formula	symmetry	case	measured	theory	remark	result
(101) surface of α-cristobalite SiO2 with a single-silanol density of 4.9 nm⁻²	-	C atom (in C9H24N3Zr; bonded to 3 H and N; 3.3 Å above the adsorbate-free surface's top heavy atom) of the adsorbed product of the step O-H* + Zr(NEtMe)4 → O-Zr(NEtMe)3* + HNEtMe, coverage 0.61 per nm²	-	r2SCAN on r2SCAN+rVV10 geometries	the product may have lower forms	ground-state q_Bader(C) 0.37 e; C Bader charge (core-hole state, incl. hole charge) -0.76 e; ΔN_Bader of the adsorbate (core-hole state minus ground state, overestimates charge transfer) 0.10
wurtzite Zn0.67Mg0.33O with 6.25% uncompensated vacancies on the oxygen sublattice	-	stress-free, one quasi-random Zn32Mg16O45 cell	-	r2SCAN+rVV10	-	average Z*_Born(Zn) for directions perpendicular to c 1.92 e; average Born effective charge of Zn along the c axis 2.00 e; average Z*_Born(Mg) for directions perpendicular to c 1.94 e; average Born effective charge of Mg along the c axis 1.99 e; average Z*_Born(O) for directions perpendicular to c -2.05 e; average Born effective charge of O along the c axis -2.13 e
amorphous InGaZnO4	-	O atom (bonded to 1 In and 3 Zn; 3.10 Å from the defect) at an O vacancy (charge 0; the missing O was bonded to 1 Ga and 3 Zn; nearest metals Zn at 1.7 Å, Zn at 1.8 Å, Ga at 1.8 Å, Zn at 2.6 Å and In at 3.4 Å)	-	r2SCAN meta-GGA	such values missed their lab check; a learned potential made the glass	¹⁷O NMR quadrupolar coupling parameter C_Q -1.84 MHz; electric field gradient asymmetry parameter 0.41
amorphous oxide of In and Ga in the atomic ratio 1:1	-	O atom (bonded to 1 In and 2 Ga; 2.84 Å from the defect) at interstitial H (charge -1; as H on metal; nearest metals In at 1.8 Å, Ga at 2.3 Å, Ga at 2.9 Å, In at 3.0 Å and Ga at 3.2 Å)	-	r2SCAN meta-GGA	such values missed their lab check; a learned potential made the glass; usually not the lowest form at this charge	¹⁷O NMR quadrupolar coupling parameter C_Q 5.14 MHz; electric field gradient asymmetry parameter 0.31
gaseous TaF3Cl	-	name: chlorotrifluorotantalum	-	CCSD(T)//ωB97X-D3(BJ)	not checked against measurements	vertical ionization energy 8.62 eV; adiabatic IE 7.49 eV; electron affinity (vertical) 1.11 eV; electron affinity (adiabatic) 2.09 eV; vertical electron detachment energy of the anion 2.73 eV
InP	-	antimony atom occupying a phosphorus lattice site (SbP), neutral	-	PBEsol (partly with r2SCAN force constants) + T-matrix and Boltzmann transport	the same calculation in r2SCAN missed its lab check	defect density required to reduce the lattice thermal conductivity by 10% at 300 K 2.4e+18 per cm³; defect density required to reduce the lattice thermal conductivity by 50% at 300 K 7.2e+19 per cm³
anatase TiO2 co-doped with 4 Mg and 8 Ta on Ti sites per 12 formula units	-	lowest arrangement found, stress-free	-	DFT (PBEsol)	the same calculation in r2SCAN+rVV10 missed its lab check; these methods wrongly put other TiO2 phases below rutile	E − E_rutile 56.5 meV per formula unit
Zn0.67Mg0.33O (wurtzite), Sr content 8.33% of cation sites	-	stress-free, one quasi-random Zn28Mg16Sr4O48 cell	-	HSE06 hybrid DFT	not checked against measurements	static k value perpendicular to the c-axis at fixed strain 7.38; εzz (static, z ∥ c) at constant strain 8.64
aqueous-phase reaction of HF2⁻ with SiH2(OH)-SiH2SiH3 (Si cluster model) that breaks the Si-Si bond	-	3 further explicit waters, etchant at 1 mol/L, associative path	-	r2SCAN-D4/SMD//B3LYP-D4	this method missed its lab check	maximum Gibbs energy rise from the reactants or any minimum to a later transition state at 25 °C 52.6 kJ mol⁻¹; log10 of the per-bond transition state theory rate in s⁻¹ at 25 °C in 1 M etchant 3.6
β-Si3N4	P63/m	vacancy of N, in its lowest form at each charge	-	r2SCAN meta-GGA	the supercell may bias an open shell's anisotropy; not checked against measurements	formation energy sensitivity to equibiaxial tensile strain in the (001) plane for the defect with charge 0, ∂E_form/∂ε 48 meV/%; strain derivative of the defect formation energy for uniaxial stress along [100] (tensile strain positive), charge state 0, minimum over defect orientations -44 meV/%; strain sensitivity of the defect formation energy under [100] uniaxial tensile stress, signed maximum over orientations (q = 0) 121 meV/%
bond cleavage in PH2* yielding PH* and H* on the Mo/N-terminated (001) facet of β-phase Mo2N	-	-	-	harmonic transition-state theory on RPBE//rev-vdW-DF2	the saddle is mainly another motion than the bond's breaking	decadic logarithm of the forward rate coefficient in s⁻¹ at 200 °C 11.9; decadic logarithm of the forward rate coefficient in s⁻¹ at 300 °C 12.0; decadic logarithm of the forward rate coefficient in s⁻¹ at 400 °C 12.1
gas-phase reaction e + RuBr(CO)2 → Ru(CO)2 + Br⁺ + 2e	-	-	-	PBE0-D3(BJ)//ωB97X-D3(BJ)	not checked against measurements	minimum energy thermochemically required for the reaction at 0 K 15.26 eV
AlN (wurtzite), In content 33.3% of cation sites	-	(0001) film at +2% biaxial strain, one quasi-random Al32In16N48 cell	-	r2SCAN+rVV10	-	mean Bader charge on Al atoms 2.49 e; mean Bader charge on In atoms 1.55 e; mean Bader charge on N atoms -2.18 e
adsorbed Hf monomer on graphene	-	-	-	r2SCAN+rVV10	this method missed its lab check on metal adatoms; functionals disagree on its spin	ΔE_ads from the free atom (negative = exothermic) -1.602 eV
the reaction NH3* + Br* → NH2* + HBr* on Si-terminated TiSi(210) (axes b < c < a)	-	-	-	optB88-vdW//rev-vdW-DF2	the same calculation in rev-vdW-DF2 missed its lab check	activation energy relative to the separately adsorbed reactants 1.86 eV
the gas-phase reaction [HfPh4]2 → 2 HfPh4	-	-	-	a collision-limit estimate on PBE0-D3(BJ)	not checked against measurements; at the collision or kT/h limit	log10 of an upper bound on the high-pressure rate constant in s⁻¹ at 200 °C 13.0; log10 of an upper bound on the high-pressure rate constant in s⁻¹ at 300 °C 13.1
clean Cu(111)	-	reaction CoCp2 → C10H9Co* + H* (by C-H scission; CoCp2 = bis(cyclopentadienyl)cobalt) at a full inhibitor layer of acetylacetone (enol) (bound by Hacac → C5H7O2* + ½ H2; 2.7 per nm²), less one molecule per cell,, 1.48 nm² cell, gas at 10 Pa	-	transition-state theory on rev-vdW-DF2//r2SCAN+rVV10	not checked against measurements; assumes that the H is carried off; the inhibitors move aside, over an unknown barrier; with estimated vibrations	log10 of the net rate per site in s⁻¹ at 150 °C, for this reaction in the absence of competing ones -3.2; log10 of the net rate per site in s⁻¹ at 250 °C, for this reaction in the absence of competing ones -2.8; log10 of the net rate per site in s⁻¹ at 350 °C, for this reaction in the absence of competing ones -2.5
free pair of neutral technetium and gold atoms	-	lowest electronic state found, relative to the separate atoms	-	scalar-relativistic r2SCAN	not checked against measurements; r2SCAN's free Tc atom has a configuration that isn't the lowest in CCSD(T)	energy relative to the separated atoms at R = 1.1 Å 161.0 eV; energy relative to the separated atoms at R = 1.2 Å 101.5 eV; energy relative to the separated atoms at R = 1.3 Å 64.52 eV; energy relative to the separated atoms at R = 1.4 Å 41.34 eV; energy relative to the separated atoms at R = 1.5 Å 26.36 eV; energy relative to the separated atoms at R = 1.6 Å 16.19 eV
bare RuAl(110) surface	-	C atom (in C4H4S; bonded to H, C and S, and to Al and Ru of the surface) of reacted thiophene (rearranged), coverage 1.00 per nm²	-	r2SCAN ΔSCF on r2SCAN+rVV10 geometries	its lab check passed, but had no case like this; other products may be lower	C 1s BE (vs. EF, one-point calibration to experiment) 284.43 eV
reaction Ru(chd)* → Ru* + chd* on Ru(10-11)	-	chd: 1,3-cyclohexadiene	-	r2SCAN+rVV10//rev-vdW-DF2	the same calculation in rev-vdW-DF2 missed its lab check; DFT didn't follow the whole path	intrinsic activation energy of the surface step, from the adsorbed reactant 1.26 eV
orthorhombic Hg11K3	Immm	axes a < b < c	a = 5.122, b = 10.063, c = 14.782 Å (diffraction, on the paper's own axes)	r2SCAN meta-GGA	-	a-axis lattice constant 5.194 Å; length of lattice vector b 10.621 Å; c 14.995 Å
an isolated pair of neutral Rb and Pb atoms	-	lowest electronic state found, relative to the separate atoms	-	scalar-relativistic ωB97M-V	not checked against measurements; lacks spin-orbit coupling, which matters here	energy relative to the separated atoms at R = 1.8 Å 14.64 eV; energy relative to the separated atoms at R = 2 Å 7.308 eV; energy relative to the separated atoms at R = 2.2 Å 3.535 eV; energy relative to the separated atoms at R = 2.4 Å 1.585 eV; energy relative to the separated atoms at R = 2.6 Å 0.198 eV; energy relative to the separated atoms at R = 2.8 Å -0.600 eV
Si	Fd-3m	Si vacancy at the Frank partial of interstitial type, Burgers vector 1/3⟨111⟩, line along ⟨110⟩, fault plane (111), core structure: 5/7 ring, with every atom fourfold, one defect per 15.4 Å of line	-	r2SCAN meta-GGA	-	distance r from the core center, most stable site, charge state 0 1.2 Å
an isolated pair of neutral Fe and Hf atoms	-	lowest electronic state found, spin-unrestricted	-	scalar-relativistic r2SCAN	-	⟨S**2⟩ at r = 0.7 Å 2.00; ⟨S**2⟩ at r = 0.8 Å 0.32; ⟨S**2⟩ at r = 0.9 Å 0.13; ⟨S**2⟩ at r = 1 Å 0.16; ⟨S**2⟩ at r = 1.1 Å 0.22; ⟨S**2⟩ at r = 1.2 Å 0.26
gaseous SiF2Br2⁻	-	doublet, anion of: dibromodifluorosilane	-	ωB97X-D3(BJ)	-	Hirshfeld charge of the silicon atom 0.22 e; Hirshfeld net atomic charge on each fluorine -0.24 e; Hirshfeld net atomic charge on each bromine -0.37 e; spin population (Hirshfeld) of the silicon atom 0.51; unpaired spin population on each fluorine from Hirshfeld analysis 0.02; unpaired spin population on each bromine from Hirshfeld analysis 0.22
O vacancy in amorphous In–Ga–Zn–O with a cation ratio In:Ga:Zn of 1:2:1	-	171-atom sample no. 2	-	DD-PBE0 + transition-state theory with r2SCAN prefactors	a learned potential made the glass; not checked against measurements; corrected for the glass's own relaxation	log10 of the effective defect diffusivity in cm²/s at 100 °C, Fermi level at the conduction band minimum, including trapping at charge 0 -24.3; log10 of the effective defect diffusivity in cm²/s at 200 °C, Fermi level at the conduction band minimum, including trapping at charge 0 -19.5; log10 of the effective defect diffusivity in cm²/s at 300 °C, Fermi level at the conduction band minimum, including trapping at charge 0 -16.4; log10 of the effective defect diffusivity in cm²/s at 400 °C, Fermi level at the conduction band minimum, including trapping at charge 0 -14.1
m-phase ZrO2 (P21/c), uncompensated V_O site fraction 3.12%	-	clamped to the polar phase's (001) plane at 0% biaxial strain, in its own lowest orientation, Zr32O62 cell	-	r2SCAN+rVV10	-	mean Bader charge on Zr atoms 2.60 e; mean Bader charge on O atoms -1.34 e
one iridium atom on an unsupported 1T-HfS2 monolayer with two sulfur vacancies, one on each side, at the closest possible distance	-	-	-	HSE06+rVV10 on r2SCAN+rVV10 geometries	not checked against measurements; leaving the opening costs more	out-of-plane migration barrier through the layer from the landing site 2.39 eV
cubic CdS	F-43m	boron atom occupying a cadmium lattice site (BCd)	-	r2SCAN meta-GGA	-	Q_Bader(B), q = +1 1.37 e
TiN(001)/m-ZrO2(010)/TiN(001) stack with 5.5 excess O nm⁻² and an interstitial H	-	4.5 Å from the electrode's outer plane at interface 1, in the monoclinic ZrO2, 9.2×10¹³ per cm²	-	HSE06 hybrid DFT	one site in one model	change in the electrode's Bader electron count caused by the defect 0.39; d(H–O), shortest bond of the H atom 0.980 Å; Bader effective charge of the H atom (negative = electrons gained) 0.63 e
hexagonal Rh3LuB2	P6/mmm	-	-	TASK	not checked against measurements	spin-summed Fermi surface area 24.3 Å⁻²; ⟨vF⟩ 6.91 ×10⁵ m/s; density of states at the Fermi level 0.318 states/(eV atom)
one Ir atom on free-standing pristine monolayer 1T-SnS2	-	-	-	r2SCAN+rVV10	this method missed its lab check	binding strength at the deepest site, measured from the isolated atom (positive if bound) 5.67 eV; transition-state energy for penetration relative to the free atom -3.88 eV; energy at the most stable site relative to bulk Ir 1.91 eV; formation energy of the pass-through transition state, referenced to bulk Ir 3.71 eV